## C₃H₇KN₈O₄ (P1̄, no. 2)
DFT-r2SCAN results
r2SCAN gap without SOC: 3.37 eV

## C₁₃H₉ClO₂ (P1̄, no. 2)
DFT-r2SCAN results
r2SCAN gap without SOC: 3.61 eV

## CaO₃Zr (Pbam, no. 55)
DFT-r2SCAN results
r2SCAN gap without SOC: 4.30 eV

## Ca₅PoSe₄ (I4/m, no. 87)
DFT-r2SCAN results
r2SCAN gap without SOC: 2.25 eV

## P2Se (P21/m)
DFT-r2SCAN results
r2SCAN gap without SOC: 0.31 eV

## A-type O₃Y₂ (P3̄m1, no. 164)
DFT-r2SCAN results
r2SCAN gap without SOC: 4.69 eV
observed: O3Y2 (Ia-3): band gap = 5.7 eV

## Sr2ICl3 (Amm2)
DFT-r2SCAN results
r2SCAN gap without SOC: 4.82 eV

## NbO₆Sr₂Y (C2/m, no. 12)
DFT-r2SCAN results
r2SCAN gap without SOC: 3.81 eV
observed: NbO6Sr2Y (P21/c): band gap = 3.9 eV (powder, diffuse reflectance)

## Cl₅K₃Pd (P4/mbm, no. 127)
DFT-r2SCAN results
r2SCAN gap without SOC: 1.94 eV

## GeLi₂MgO₄ (Pmn2₁, no. 31)
DFT-r2SCAN results
r2SCAN gap without SOC: 4.72 eV
observed: band gap = 5.47 eV (orthorhombic Pmn2_1, powder, 300 K, diffuse reflectance spectroscopy)

## PRhSe (P2₁3, no. 198)
DFT-r2SCAN results
r2SCAN gap without SOC: 1.37 eV

## C18H10ClN3O3 (P-1)
DFT-r2SCAN results
r2SCAN gap without SOC: 2.83 eV

## C₁₂H₁₉NO₇ (P2₁, no. 4)
DFT-r2SCAN results
r2SCAN gap without SOC: 4.84 eV

## CsSe₄Y (P4/nbm, no. 125)
DFT-r2SCAN results
r2SCAN gap without SOC: 0.79 eV

## C₁₁H₆AgNO₄ (P1̄, no. 2)
DFT-r2SCAN results
r2SCAN gap without SOC: 2.42 eV

## O₇Ti₂Y₂ (Cmc2₁, no. 36)
DFT-r2SCAN results
r2SCAN gap without SOC: 3.74 eV

## TlAuThTe3 (Cmcm)
DFT-r2SCAN results
r2SCAN gap without SOC: 1.35 eV

## C₂₈H₃₀O₂S₂ (P1̄, no. 2)
DFT-r2SCAN results
r2SCAN gap without SOC: 0.74 eV

## Bi₃S₆Sb (P2₁/m, no. 11)
DFT-r2SCAN results
r2SCAN gap without SOC: 1.22 eV

## LiTl2AgSe4 (I-4)
DFT-r2SCAN results
r2SCAN gap without SOC: 0.39 eV

## beta-Li₃Sb
DFT-r2SCAN results
r2SCAN gap without SOC: 1.10 eV
observed: band gap = 1.25 eV (β)

## C₁₅H₁₇ClN₂ (P1̄, no. 2)
DFT-r2SCAN results
r2SCAN gap without SOC: 3.61 eV

## LiS₂Tl₃ (C2/m, no. 12)
DFT-r2SCAN results
r2SCAN gap without SOC: 1.28 eV

## KRbSb₂Sn₂ (P3m1, no. 156)
DFT-r2SCAN results
r2SCAN gap without SOC: 0.58 eV